Computed values

Compound  Space group  Method  Volume [Å^3/atom]  measured
monoclinic CrRh$_{2}$Pt$_{8}$  C2/m, no. 12  r²SCAN  15  -
tetragonal CuFe$_{2}$O$_{4}$  P4$_{1}$22, no. 91  r2SCAN+U  11  -
monoclinic Cu$_{5}$Cr$_{2}$O$_{2}$(PO$_{4}$)$_{4}$  C2/m, no. 12  r2SCAN+U  11  -
trigonal Tl$_{3}$As$_{2}$F$_{9}$  P$\bar{3}$m1, no. 164  r²SCAN  19  -
monoclinic Ag$_{3}$CrI$_{2}$F$_{6}$  C2/m, no. 12  r2SCAN+U  19  -
cubic CaScZn$_{4}$  F$\bar{4}$3m, no. 216  r²SCAN  18  -
orthorhombic PdCu$_{14}$Al  Amm2, no. 38  r²SCAN  12  -
rhombohedral Ce(HCO$_{2}$)$_{3}$  R3m, no. 160  r2SCAN+U  10  volume 10.49 Å³/atom (296 K, diffraction)
cubic BaPo  Fm$\bar{3}$m, no. 225  r2SCAN+rVV10  46  -
C9H14Br4  P-1  r2SCAN+rVV10  11  -
monoclinic TlAc(SeO$_{4}$)$_{2}$  C2/m, no. 12  r²SCAN  18  -
orthorhombic Hf$_{3}$Rh$_{2}$CuGaAl$_{2}$  Amm2, no. 38  r²SCAN  16  -
monoclinic K$_{3}$Ca$_{2}$SbO$_{6}$  C2/m, no. 12  r²SCAN  15  -
cubic Hf$_{3}$Co$_{6}$Al$_{2}$  Im$\bar{3}$m, no. 229  r²SCAN  14  -
rhombohedral YFe$_{2}$Ni  R$\bar{3}$m, no. 166  r²SCAN  15  -
tetragonal MnAg$_{2}$Au$_{9}$  P4/mmm, no. 123  r²SCAN  17  -
orthorhombic perovskite MgTiO$_{3}$  -  r²SCAN  10  MgTiO3 (R-3): volume 10.26 Å³/atom (diffraction)
tetragonal Fe$_{5}$Zn$_{2}$Al  I4/mmm, no. 139  r²SCAN  12  -
triclinic MnCu$_{7}$Al$_{4}$  P$\bar{1}$, no. 2  r²SCAN  13  -
monoclinic RbNbNiS$_{3}$  P2$_{1}$/m, no. 11  r²SCAN  22  -
orthorhombic BaRhIn$_{4}$  Cmcm, no. 63  r²SCAN  26  -
Nb2NiSe2S4  C2/m  r2SCAN+rVV10  20  -
SrY5In3  P63/mcm  r²SCAN  29  -
Na6FeBr2Cl6  Fm-3m  r2SCAN+U+rVV10  24  -
orthorhombic PaIBr$_{2}$  Imm2, no. 44  r2SCAN+rVV10  36  -
rhombohedral MgPd$_{6}$Au$_{8}$  R$\bar{3}$, no. 148  r²SCAN  17  -
monoclinic SrMg$_{3}$TiN$_{4}$  Cm, no. 8  r²SCAN  13  -
Pd12CuZn3  P4/mmm  r²SCAN  14  -
NiRu3P8  P2/m  r²SCAN  14  -
tetragonal BaGdNiFeO$_{5}$  P4mm, no. 99  r2SCAN+U  13  -
cubic Sr$_{2}$RhPaO$_{6}$  Fm$\bar{3}$m, no. 225  r²SCAN  14  -
trigonal KPtAtO$_{6}$  P312, no. 149  r²SCAN  16  -